| formula | space group | case | experiment | functional | remark | bulk elastic modulus [GPa] |
|---|---|---|---|---|---|---|
| AgMo | #166 | - | - | EAM (force field) | - | 130 |
| Al2NP | #160 | - | - | PET-OMat-S+D3(BJ) (machine-learned potential) | - | 117 |
| ZrTaCoSi2 | I-4m2 | - | - | PET-OMat-S (machine-learned potential) | - | 164 |
| CuAu-ordered InGaP2 | P-4m2 | - | - | DFT (LDA) | - | 79 |
| PtSn3Te8 | #164 | - | - | rVV10 | - | 47 |
| zinc blende HgSe | - | - | bulk modulus 51.7 GPa (zincblende) | PET-OMat-S (machine-learned potential) | - | 39 |
| MoOs2Al | Fm-3m | - | - | MACE-MPA-0 (machine-learned potential) | - | 364 |
| CaO6SrZr2 | #65 | - | - | rigid-ion Morse (force field) | - | 170 |
| As2In6PSb3 | #156 | - | - | DFT (r2SCAN) | - | 50 |
| zinc blende CdS | - | - | CdS (P63mc): bulk modulus 62 GPa | DFT-PBEsol | - | 62 |
| Cd2Se3Zn | #44 | - | - | DFT-PBEsol | - | 56 |
| CoCuW4 | #166 | - | - | EAM (force field) | doubtful: it relaxed to a cell whose proportions differ from the given one's by over 8% | 204 |
| Cd4SSeTe2 | #12 | - | - | SevenNet-0 (machine-learned potential) | - | 54 |
| rock-salt SnTe | Fm-3m | - | bulk modulus 42 GPa (rock-salt) | DFT (LDA) | - | 51 |
| 3R-S2W | #160 | - | S2W (P63/mmc): bulk modulus 61 GPa | SevenNet-l3i5+D3(BJ) (machine-learned potential) | - | 64 |
| B4 MgO | - | - | MgO (NaCl-type cubic, Fm-3m): bulk modulus 160 GPa (powder, 300 K, synchrotron XRD in diamond-anvil cell) | PET-OMAD-S (machine-learned potential) | - | 115 |
| C4Si3Zr | #156 | - | - | SevenNet-0 (machine-learned potential) | - | 199 |
| AgNaS | #62 | - | - | SevenNet-0 (machine-learned potential) | - | 22 |
| GeSiV | #107 | - | - | PET-OMat-S (machine-learned potential) | - | 150 |
| HgS2Se2Zn3 | #25 | - | - | Stillinger-Weber (force field) | - | 75 |
| half-Heusler BiNiSc | #216 | - | - | WC | - | 102 |
| Mg3O4Zn | #221 | - | - | DFT-PBE | - | 156 |
| AlInPSb | #156 | - | - | MACE-MPA-0 (machine-learned potential) | - | 59 |
| δ-NNb | - | at the lattice parameters of HfN | NNb (Fm-3m): bulk modulus 319 GPa (on a polycrystal) | DFT (r2SCAN) | - | 228 |
| rock salt InN | - | - | bulk modulus 170 GPa (rocksalt) | DFT (LDA) | - | 185 |
| GePdPtSi | #6 | - | - | PET-OMat-S (machine-learned potential) | - | 140 |
| In3V3N8 | P-6 | - | - | PET-OMat-S (machine-learned potential) | - | 106 |
| K | Im-3m | - | bulk modulus 3.2 GPa (300 K) | DFT-PBE | - | 4 |
| Co2NiPtSi4 | #6 | - | - | GFN1-xTB (tight binding) | doubtful: it relaxed to a cell whose proportions differ from the given one's by over 8% | 146 |
| Hg2SSe | #115 | - | - | DFT-PBEsol | - | 55 |
| Pr3ZnC | Pm-3m | - | - | SevenNet-l3i5 (machine-learned potential) | - | 73 |
| rock salt CrN | - | - | bulk modulus 257 GPa (powder, 300 K, synchrotron X-ray diffraction in a large-volume press) | MACE-MPA-0 (machine-learned potential) | not the ground state | 145 |